[SevenNet-0 (machine-learned potential)] SrMgTi2O6 in I4mm, no. 107: lowest optical-branch frequency at the BZ center (negative for an imaginary mode) = -82.57 cm^-1
[HSE06@PBE] In2AlP2As in Imm2, no. 44, -3% strain along the [010] axis, no transverse cell relaxation: theoretical minimum direct energy gap = 1.861 eV
[DFT-LDA] PdPtNi6 in Pmm2, no. 25, moments aligned ferromagnetically: mean density of states in a window of roughly ±0.2 eV centred on EF = 1.843 states/eV per atom, DOS spin polarization near EF = -76.93 %, largest single-site spin moment (m_max) = 0.713 μ_B
[DFT (PBEsol)] ordered Mg0.5Zn0.5Se in P3m1, no. 156: V/N = 24 A^3/atom
[DFT-LDA] willemite-II silicon nitride, +3.38% shear, axes [001] and [110]: elastic strain energy = 7.384 meV/atom, shear stress = 7.398 GPa
[revPBE] CaBe2CS in P3m1, no. 156, (0001) plane strained biaxially by +3.6% (remark: without LO-TO splitting): top zone-centre optical mode = 839 cm^-1
[DFT (PBE)] InHgB2C2 in P-3m1, no. 164: theoretical bandgap = 0.0 eV
[PBE+U] Sr3RuCoO7 in I4mm, no. 107: V/N = 14 A^3/atom
[r2SCAN meta-GGA] WV2MoO10 in P-4, no. 81, +2% strain along the [100] axis, no transverse cell relaxation: total magnetic moment per atom = 0.1 μ_B/atom
[DFT (PBE)] La2YAlO6 in P3m1, no. 156 (remark: doubtful): hole effective mass (harmonic mean over directions) = 4.956 m_e
[HSE06 hybrid DFT] PtSbF in P3m1, no. 156, at p = 2 GPa: theoretical bandgap = 0.0 eV
[DFT (PBEsol)] NaTiNCl in R3m, no. 160: total magnetic moment per atom = 0.2 μ_B/atom
[SevenNet-0 (machine-learned potential)] Al4HfZrC5 in R3m (remark: without LO-TO splitting): top zone-centre optical mode = 781 cm^-1
[PET-OMat-S (machine-learned potential)] Zn2Re2O7 in Fd-3m, no. 227: Voigt–Reuss–Hill shear modulus = 63.87 GPa, VRH Young's modulus = 167.9 GPa, elastic stiffness c11 = 245.1 GPa, elastic stiffness c12 = 103.3 GPa, elastic stiffness c44 = 59.58 GPa, Poisson's ratio (Voigt–Reuss–Hill average) = 0.314
[r2SCAN meta-GGA] RbC8 (rubidium graphite) in Fddd, no. 70, at p = 8 GPa: maximum first-shell bond length around rubidium = 2.970 Å, (V − V0)/V0 = -10.62 %
[GFN1-xTB (tight binding)] ordered Sn0.25Ge0.125Si0.625 in R3m, no. 160: lowest optical-branch frequency at the BZ center (negative for an imaginary mode) = 24.82 cm^-1
[DFT (PBEsol)] ordered HgSe0.75Te0.25 in P3m1, no. 156: Voigt–Reuss–Hill shear modulus = 13.34 GPa, VRH Young's modulus = 36.63 GPa, elastic stiffness c11 = 66.61 GPa, elastic stiffness c12 = 42.47 GPa, elastic stiffness c13 = 33.78 GPa, elastic stiffness c33 = 78.67 GPa
[TPSS] PdTe2 in P-3m1: V/N = 25 A^3/atom; vs measured: volume = 23.90 Å³/atom (113 K, diffraction)
[DFT (PBEsol)] Zr2Au2In in P4/mbm, no. 127: V/N = 20 A^3/atom
[Stillinger-Weber (force field)] 6H-ZnS in P63mc, started as P63mc (form 2): V/N = 20 A^3/atom; vs measured: ZnS (16-layer polytype, P63mc): volume = 19.78 Å³/atom (diffraction)
[DFT (PBEsol)] ordered In0.2Al0.8N in R-3m, no. 166, (0001) plane strained biaxially by -1.5%: total (electronic + ionic) dielectric constant = 20
[DFT (PBE)] Mg2ScGa3O8 in Cm, no. 8, (001) plane strained biaxially by +1.5% (remark: doubtful): hole effective mass (harmonic mean over directions) = 1.102 m_e
[DFT-LDA] PbZnS2 in P-6m2, no. 187: ΔEf = -0.5 eV/atom
[DFT-LDA] MoSeTe in P-6m2, no. 187: ΔEf = -0.5 eV/atom